{"compound": "Sn₂Au₂Ag₃Pd", "space_group": "No. 6", "system": "+0.5% biaxial strain in the (010) plane", "method": "DFT (PBE)", "longest distance from Ag to its first shell of neighbours [Å]": 3.089, "strain normal to the (010) plane [%]": -0.594}
{"compound": "IrFeP", "space_group": "No. 38", "system": "-3% biaxial strain in the (001) plane, other dimensions held", "method": "DFT (PBE)", "computed band gap [eV]": 0.00}
{"compound": "nisbite (NiSb₂)", "method": "DFT (PBE)", "volume [Å³ per atom]": 21.6, "observed": "volume = 19.00 Å³/atom (diffraction)"}
{"compound": "Pb₂K₂PSb", "space_group": "No. 156", "system": "on the lattice of K2Sn2PSb", "method": "PET-MAD-S 1.6 (machine-learned potential)", "elastic constant C44 [GPa]": 18.73, "Poisson's ratio (Hill average)": 0.266, "longitudinal speed of sound in a polycrystal [km/s]": 3.094, "transverse speed of sound in a polycrystal [km/s]": 1.748, "elastic Debye temperature [K]": 180.5}